According to rVV10, SnMoTe4 [P-6m2] has a V/N of 29.6 A^3/atom.
At the HISS level, CaAgMgSi2 [I-4m2] shows a C33 of 154.0 GPa, a C44 of 56.95 GPa, a Poisson's ratio (Voigt–Reuss–Hill average) of 0.211, a longitudinal sound speed in the polycrystalline material of 5.887 km s⁻¹, a transverse sound velocity vt of the polycrystalline aggregate of 3.561 km s⁻¹ and a Debye temperature from elastic constants of 432.3 K.
At the DFT (PBEsol) level, Mg3Au3Ge [R-3m] shows a formation energy per atom of -0.34 eV per atom.
At the SCAN0 level, wurtzite ZnS [P63mc] (+1.5% uniaxial strain along [1-100]) shows a calculated band gap of 4.37 eV. As measured, unstrained ZnS (2H, P63mc) has a band gap of 3.91 eV (2 K, gap at Gamma).
At the PET-OMat-S (machine-learned potential) level, Cu2O [Pn-3m] (uniaxially strained by +3% along [110]) shows an energy relative to the unstrained structure of -0.899 meV/atom and a longitudinal stress in uniaxial tension (+) or compression (−) of -0.642 GPa.
At the DFT (PBEsol) level, CaPdP2O6 [R3] (remark: doubtful) shows a mean clamped-ion dielectric constant of 3.348 and a zero-frequency electronic refractive index (directional average) of 1.830.
At the HSE06 hybrid DFT level, ordered Pb2HgSe2Te0.5S0.5 [Cm] shows a calculated Eg^dir of 1.027 eV and a direction-averaged hole mass mh (harmonic mean) of 0.371 m0.
According to DFT (PBEsol), WAlS3O [P-1] has a bulk modulus K of 58 GPa.
According to DFT-LDA, CsO4Br [F-43m] has a V/N of 19.2 A^3/atom. When CsO4Br (I41/amd) is measured, the volume is 20.42 Å³/atom (diffraction).
According to HSEsol, SnAs3 [Pmm2] has a lowest optical phonon frequency at Γ (imaginary shown as negative) of -114.5 cm^-1.
At the DFT (PBEsol) level, PdPt [C2/m] shows a lowest optical phonon frequency at Γ (imaginary shown as negative) of 100.3 cm^-1.
At the DFT (PBEsol) level, chalcopyrite MgSiN2 [I-42d] (+4.5% uniaxial strain along [110]) shows a calculated Eg^dir of 3.562 eV. In experiments on MgSiN2 (Pna21), the smallest direct gap is 6.35 eV (film, optical transmittance).
According to r2SCAN meta-GGA, Zr3VP4 [P3m1] has a formation energy per atom of -1.33 eV per atom.
At the HSE12s level, CsNa2Bi [Pmmn] (-1.5% uniaxial strain along [010]) shows a V/N of 40.7 A^3/atom.
At the r2SCAN meta-GGA level, AlGaSe5 [I-4] shows a formation energy per atom of -0.56 eV per atom.
At the MS1 level, MgTiRhAl [F-43m] shows a formation energy per atom of -0.60 eV per atom.